Calculated properties

r2SCAN run on Y4Sb3S [Pmm2], +0.5% biaxial strain in the (100) plane finished: lattice parameter a = 4.245 Å, length of lattice vector b = 7.328 Å, length of lattice vector c = 7.419 Å, volumetric mass density = 5.418 g/cc, ⟨dNN⟩ = 3.039 Å, min. Y–1NN distance = 3.009 Å
r2SCAN run on Pd₂Sb [Cmc2₁] finished: lattice parameter a = 3.451 Å, length of lattice vector b = 17.56 Å, length of lattice vector c = 6.965 Å, volumetric mass density = 10.53 g/cc, ⟨dNN⟩ = 2.669 Å [measured: a = 3.354, b = 17.444, c = 6.909 Å (X-ray diffraction, on the paper's own axes), density = 10.694 g/cm³ (naldrettite, calculated from X-ray cell)]
PBEsol run on Rh₄Fe [R3̄m], at 8 GPa finished: lattice parameter a = 2.632 Å, length of lattice vector c = 31.91 Å, volumetric mass density = 12.17 g/cc, ⟨dNN⟩ = 2.576 Å, min. Rh–1NN distance = 2.539 Å, longest Rh bond length in the first coordination shell = 2.677 Å
r2SCAN run on MnAl [Pm-3m] finished: lattice parameter a = 3.036 Å, volumetric mass density = 4.860 g/cc, ⟨dNN⟩ = 2.630 Å [measured: a = 2.98 Å (CsCl type); MnAl (τ (L1_0), P4/mmm): density = 5.2 g/cm³]
r2SCAN run on Hf₂N₂O [C2/m], -1% biaxial strain in the (001) plane finished: lattice parameter a = 13.46 Å, length of lattice vector b = 3.207 Å, length of lattice vector c = 8.174 Å, volumetric mass density = 11.50 g/cc, ⟨dNN⟩ = 2.107 Å, min. Hf–1NN distance = 2.039 Å
r2SCAN run on MgGa [C2/m] finished: lattice parameter a = 10.42 Å, length of lattice vector b = 3.157 Å, length of lattice vector c = 4.823 Å, volumetric mass density = 4.132 g/cc, ⟨dNN⟩ = 2.845 Å, lattice parameter β (conventional cell) = 107.7 deg
r2SCAN run on ordered Ge₁.₅Si₀.₅C [Cm], at 7.5 GPa finished: lattice parameter a = 11.26 Å, length of lattice vector b = 3.369 Å, length of lattice vector c = 4.900 Å, volumetric mass density = 5.335 g/cc, ⟨dNN⟩ = 1.836 Å, min. Si–1NN distance = 1.888 Å
r2SCAN run on BaB₂O₄ [R3c] finished: lattice parameter a = 12.57 Å, length of lattice vector c = 12.71 Å, volumetric mass density = 3.834 g/cc, ⟨dNN⟩ = 1.530 Å, min. O–1NN distance = 1.318 Å, longest O bond length in the first coordination shell = 1.415 Å [measured: a = 12.581, c = 12.795 Å (323 K, diffraction), density = 3.84 g/cm³ (β, single crystal, at 273 or 293 K)]
PBEsol run on Hf₂Ga₃ [Cmcm] finished: lattice parameter a = 3.327 Å, length of lattice vector b = 25.18 Å, length of lattice vector c = 4.163 Å, volumetric mass density = 10.78 g/cc, ⟨dNN⟩ = 2.610 Å, min. Hf–1NN distance = 2.786 Å
r2SCAN run on D019 Ti₃In [P6₃/mmc], +1% uniaxial strain along [1-100] finished: lattice parameter a = 5.940 Å, length of lattice vector c = 4.766 Å, volumetric mass density = 5.936 g/cc, ⟨dNN⟩ = 2.916 Å, min. In–1NN distance = 2.934 Å, longest In bond length in the first coordination shell = 2.975 Å [measured: unstrained Ti3In (D0_19 (Ni3Sn type), P63/mmc): a = 5.89 Å (298 K, X-ray diffraction)]
r²SCAN+rVV10 run on Hf₃S₅Te [P3m1] finished: lattice parameter a = 3.672 Å, length of lattice vector c = 18.17 Å, volumetric mass density = 6.444 g/cc, ⟨dNN⟩ = 2.575 Å
r2SCAN run on HfZrV2N4 [R3m] finished: lattice parameter a = 3.117 Å, length of lattice vector c = 29.41 Å, volumetric mass density = 8.609 g/cc, ⟨dNN⟩ = 2.145 Å
HSE06 run on PbSnTeSe [Pmm2] finished: lattice parameter a = 4.413 Å, length of lattice vector b = 6.281 Å, length of lattice vector c = 9.101 Å, volumetric mass density = 7.011 g/cc, ⟨dNN⟩ = 3.004 Å, min. Te–1NN distance = 3.071 Å
r2SCAN run on Ga₈Pb [I4/mmm] (remark: doubtful: the k-mesh, or the interpolation on it, may be too coarse) finished: lattice parameter a = 8.946 Å, length of lattice vector c = 4.453 Å
HSE06 run on Ga₅Al₂Sb₇ [I4̄m2] finished: lattice parameter a = 4.349 Å, length of lattice vector c = 42.95 Å, volumetric mass density = 5.130 g/cc, ⟨dNN⟩ = 2.660 Å, min. Sb–1NN distance = 2.658 Å, longest Sb bond length in the first coordination shell = 2.668 Å
r2SCAN run on Ag2HgGeSe3Te [Cm] finished: lattice parameter a = 8.627 Å, length of lattice vector b = 8.459 Å, length of lattice vector c = 7.414 Å, volumetric mass density = 6.361 g/cc, ⟨dNN⟩ = 2.521 Å, lattice parameter β (conventional cell) = 124.6 deg